Simulation summary

crystal  space group  case  functional  result  measured
Y2ZrScP2  Immm, #71  (001) plane strained biaxially by -1.6%  r2SCAN  lattice constant a 3.955 Å; lattice constant b 3.979 Å; lattice constant c 15.55 Å; density 5.104 g/cm³; mean distance to the nearest neighbour 2.845 Å; shortest distance from Sc to its first shell of neighbours 2.805 Å  -
ordered InP0.2Sb0.8  R3m, #160  (0001) plane strained biaxially by -3%  r2SCAN  lattice constant a 4.411 Å; lattice constant c 56.74 Å; density 5.691 g/cm³; mean distance to the nearest neighbour 2.714 Å; shortest distance from In to its first shell of neighbours 2.558 Å; longest distance from In to its first shell of neighbours 2.840 Å  -
CsPSSe2  Immm, #71  uniaxial strain ∥ [100]: -1.6%  HSE06  lattice constant a 7.415 Å; lattice constant b 9.661 Å; lattice constant c 9.905 Å; density 3.313 g/cm³; mean distance to the nearest neighbour 2.462 Å; shortest distance from S to its first shell of neighbours 2.142 Å  -
ordered MgS0.5Te0.5  P3m1, #156  uniaxial strain ∥ [0001]: -1%  HSE06  lattice constant a 4.302 Å; lattice constant c 13.84 Å; density 3.119 g/cm³; mean distance to the nearest neighbour 2.553 Å; shortest distance from Mg to its first shell of neighbours 2.422 Å; longest distance from Mg to its first shell of neighbours 2.794 Å  -
Ba3Sc4O9  R-3, #148  (11-20) plane strained biaxially by +1.5%  r2SCAN  lattice constant a 5.843 Å; lattice constant c 24.17 Å; density 5.191 g/cm³; mean distance to the nearest neighbour 2.205 Å; shortest distance from Sc to its first shell of neighbours 2.071 Å; longest distance from Sc to its first shell of neighbours 2.273 Å  -
BaAgSb  P-6m2, #187  -  r2SCAN  lattice constant a 4.815 Å; lattice constant c 4.790 Å; density 6.335 g/cm³; mean distance to the nearest neighbour 3.076 Å  -
Li2O (lithium oxide)  Pnma, #62  uniaxial strain ∥ [100]: +0.8%  HSE06  lattice constant a 5.086 Å; lattice constant b 3.083 Å; lattice constant c 5.798 Å; density 2.183 g/cm³; mean distance to the nearest neighbour 1.938 Å; shortest distance from O to its first shell of neighbours 1.934 Å  unstrained Li2O (CaF2 type, Fm-3m): density = 2.013 g/cm³
CsI2Cl  R-3m, #166  -  r2SCAN  lattice constant a 6.933 Å; lattice constant c 12.98 Å; density 3.891 g/cm³; mean distance to the nearest neighbour 2.952 Å; mean distance from Cl to its nearest neighbour 2.658 Å; mean distance from I to its nearest neighbour 2.658 Å  -
CaWO4 (calcium tungstate)  I4_1/a, #88  uniaxial strain ∥ [001]: -2%  r2SCAN  lattice constant a 5.267 Å; lattice constant c 11.11 Å; density 6.203 g/cm³; mean distance to the nearest neighbour 1.892 Å; shortest distance from Ca to its first shell of neighbours 2.409 Å; longest distance from Ca to its first shell of neighbours 2.478 Å  unstrained CaWO4 (scheelite, I41/a): a = 5.243, c = 11.376 Å (single crystal, single-crystal X-ray diffraction), density = 6.12 g/cm³ (X-ray density)
NiCuAg2  C2/m, #12  -  PBEsol  lattice constant a 4.705 Å; lattice constant b 2.723 Å; lattice constant c 8.789 Å; density 10.13 g/cm³; mean distance to the nearest neighbour 2.664 Å; mean distance from Cu to its 12 nearest neighbours 2.703 Å  -
cubic perovskite BaOsO3  -  at a pressure of 16 GPa  r2SCAN  lattice constant a 3.924 Å; density 10.32 g/cm³; mean distance to the nearest neighbour 2.124 Å; shortest distance from O to its first shell of neighbours 1.962 Å; longest distance from O to its first shell of neighbours 1.962 Å; change in volume -6.573 %  BaOsO3 (Pm-3m) at ambient pressure: a = 4.026 Å (polycrystal)
NbS2 (niobium disulfide)  R-3m, #166  (0001) plane strained biaxially by -1.5%  r²SCAN+D3(BJ)  lattice constant a 3.320 Å; lattice constant c 18.21 Å; density 4.500 g/cm³; mean distance to the nearest neighbour 2.464 Å; shortest distance from Nb to its first shell of neighbours 2.464 Å; longest distance from Nb to its first shell of neighbours 2.464 Å  unstrained NbS2 (phase not stated): density = 4.4 g/cm³
Rb2Mg2H4ClF  I4/mmm, #139  -  r2SCAN  lattice constant a 5.974 Å; lattice constant c 9.023 Å; density 2.867 g/cm³; mean distance to the nearest neighbour 2.307 Å  -
h-BN-type zinc oxide  -  -  r2SCAN  lattice constant a 3.417 Å; lattice constant c 4.477 Å; density 5.970 g/cm³; mean distance to the nearest neighbour 1.973 Å; mean distance from Zn to its 5 nearest neighbours 2.079 Å  ZnO (hexagonal, P63mc): density = 5.7 g/cm³ (293 K)
ordered ZnGa1.5Al0.5O4  R-3m, #166  (0001) plane strained biaxially by +1.5%  r2SCAN  lattice constant a 5.950 Å; lattice constant c 14.11 Å; density 5.700 g/cm³; mean distance to the nearest neighbour 1.956 Å; shortest distance from Zn to its first shell of neighbours 1.959 Å; longest distance from Zn to its first shell of neighbours 1.993 Å  -
AuGeAs2  C2/m, #12  (100) plane strained biaxially by +1%  r2SCAN  lattice constant a 11.29 Å; lattice constant b 3.699 Å; lattice constant c 4.187 Å; density 8.477 g/cm³; mean distance to the nearest neighbour 2.566 Å; shortest distance from Au to its first shell of neighbours 2.543 Å  -
MoNi5  Cmmm  -  r2SCAN  lattice constant a 3.566 Å; lattice constant b 10.54 Å; lattice constant c 3.577 Å; density 9.621 g/cm³; mean distance to the nearest neighbour 2.483 Å  -
ordered Sc0.5Al0.5N  P4/mmm, #123  at a pressure of 8 GPa  r2SCAN  lattice constant a 3.017 Å; lattice constant c 4.277 Å; density 4.263 g/cm³; mean distance to the nearest neighbour 2.133 Å; shortest distance from Sc to its first shell of neighbours 2.133 Å; longest distance from Sc to its first shell of neighbours 2.139 Å  -
ZrRuTe  F-43m, #216  uniaxial strain ∥ [111]: +1.6%  r2SCAN  lattice constant a 6.307 Å; density 8.471 g/cm³; mean distance to the nearest neighbour 2.721 Å; shortest distance from Ru to its first shell of neighbours 2.719 Å; longest distance from Ru to its first shell of neighbours 2.766 Å; mean transverse strain -0.493 %  -
CaAg2  Imma, #74  -  r2SCAN  lattice constant a 4.678 Å; lattice constant b 7.284 Å; lattice constant c 8.115 Å; density 6.146 g/cm³; mean distance to the nearest neighbour 2.902 Å; shortest distance from Ag to its first shell of neighbours 2.738 Å  a = 4.68, b = 7.26, c = 8.14 Å (diffraction, on the paper's own axes)
rhombohedral perovskite LAO  -  uniaxial strain ∥ [11-20]: -1%  r2SCAN  lattice constant a 5.361 Å; lattice constant c 13.14 Å; density 6.559 g/cm³; mean distance to the nearest neighbour 2.024 Å; shortest distance from O to its first shell of neighbours 1.893 Å; longest distance from O to its first shell of neighbours 1.906 Å  unstrained LaAlO3 (perovskite, R-3c): a = 3.78 Å, density = 6.532 g/cm³ (from unit-cell volume)
alpha-PbO2  Pbcn  -  r2SCAN  lattice constant a 5.045 Å; lattice constant b 5.949 Å; lattice constant c 5.479 Å; density 9.661 g/cm³; mean distance to the nearest neighbour 2.137 Å; shortest distance from O to its first shell of neighbours 2.137 Å  a = 4.948, b = 5.951, c = 5.497 Å (diffraction, on the paper's own axes), density = 9.87 g/cm³ (scrutinyite)
ilmenite-type lithium niobate  R-3, #148  -  r2SCAN  lattice constant a 5.209 Å; lattice constant c 14.22 Å; density 4.409 g/cm³; mean distance to the nearest neighbour 1.936 Å; mean distance from Li to its 6 nearest neighbours 2.196 Å  a = 5.212, c = 14.356 Å (diffraction); LiNbO3 (R3c): density = 4700 kg/m³ (single crystal, trigonal 3m)
As2Se3 (arsenic selenide)  P-3m1, #164  -  HSE06+D3  lattice constant a 3.736 Å; lattice constant c 9.610 Å; density 5.527 g/cm³; mean distance to the nearest neighbour 2.632 Å; shortest distance from Se to its first shell of neighbours 2.596 Å; longest distance from Se to its first shell of neighbours 2.773 Å  As2Se3 (amorphous): density = 4.55 g/cm³